First-principles data

Compound  Space group  Theory  Mean atomic volume [Å³/atom]  observed
tetragonal Mg₈MoCd₈Sn₁₅As₃₂  P4̄  r2SCAN+rVV10  27.5  -
hexagonal TaNb₃N₄  P6̄  r2SCAN meta-GGA  11.4  -
cubic Zr₃InN  Pm3̄m  r2SCAN meta-GGA  18.3  -
PdPt3Pb4  P21/m  r2SCAN meta-GGA  21.4  -
monoclinic NaNbO₃ (sodium niobium oxide)  P2/c  r2SCAN meta-GGA  14.2  NaNbO3 (Pbcm): volume = 11.89 Å³/atom (diffraction)
orthorhombic Pd₂B  Pnnm  r2SCAN meta-GGA  12.7  volume = 12.47 Å³/atom (diffraction)
hexagonal Y₂CoP  P6₃/mmc  r2SCAN meta-GGA  22.4  -
monoclinic KS₉  C2  DFT (PBEsol)  30.4  -
monoclinic NaLiSc₂Hf₄S₁₂  Cm  r2SCAN meta-GGA  23.6  -
orthorhombic CsCoSiO₄  Pna2₁  r2SCAN+U  17.0  -
tetragonal TbRu₂Si₂  I4/mmm  r2SCAN meta-GGA  16.6  volume = 16.53 Å³/atom (diffraction)
Y8ZrN11  P4/mmm  r2SCAN meta-GGA  15.0  -
tetragonal Cu₂ZnSiS₄ (CZSiS)  I4̄2m  r2SCAN+rVV10  17.7  Cu2ZnSiS4 (Pmn21): volume = 18.26 Å³/atom (296 K, diffraction)
tetragonal Ga₄As₂O₉  P4̄n2  r2SCAN meta-GGA  12.0  -
trigonal Th₂Pa₂O₉  P3̄m1  r2SCAN meta-GGA  14.1  -
monoclinic LaYCoAlO₆  Pc  r2SCAN meta-GGA  10.6  -
HgZn4BeTe6  C222  r2SCAN+rVV10  28.0  -
Ba2PdGeSi2  Pmm2  optB88-vdW  26.4  -
Lu2MgPd2  P4/mbm  r2SCAN meta-GGA  21.0  -
orthorhombic NbNiP  Pnma  r2SCAN meta-GGA  12.9  -
monoclinic CaLu₂ZrS₆  C2/m  r2SCAN+rVV10  24.4  -
tetragonal Rb₃Mg₂BrCl₆  I4/mmm  r2SCAN+rVV10  27.3  -
orthorhombic LaAlO₃ (lanthanum aluminum oxide)  Imma  r2SCAN meta-GGA  10.9  LaAlO3 (Pm-3m): volume = 11.11 Å³/atom (diffraction)
AgMg3Pd(PO4)3  Imma  r2SCAN+rVV10  11.0  -